Simulation summary

DFT (PBE) gives ZnTe (at 4.5 GPa) an atomic volume of 27.5 Å^3/atom. In the lab, ZnTe (F-43m) at ambient pressure shows a volume of 28.08 Å³/atom (diffraction). optB88-vdW predicts that cubic BAs [F-43m] (ε_[110] = -1.5%, uniaxial) has an atomic volume of 14.0 Å^3/atom. Experimentally, unstrained BAs (F-43m) has a volume of 13.63 Å³/atom (diffraction). DFT (PBEsol) gives CaLi [P4/mmm] an atomic volume of 30.5 Å^3/atom. WC gives AuCu3-type In3Sc an atomic volume of 22.1 Å^3/atom. Experimentally, it has a volume of 22.18 Å³/atom (diffraction). EAM (force field) predicts that L1₁-ordered CuPt (at 15 GPa) has an atomic volume of 11.9 Å^3/atom. DFT (r2SCAN) gives OsP2 [Immm] an atomic volume of 15.1 Å^3/atom. When OsP2 (Pnnm) is measured, the volume is 14.64 Å³/atom (diffraction). DFT-LDA predicts that MgHgS2 [P-4m2] has an atomic volume of 23.2 Å^3/atom. DFT (PBEsol) gives TiMoGe2 [P4mm] an atomic volume of 15.2 Å^3/atom.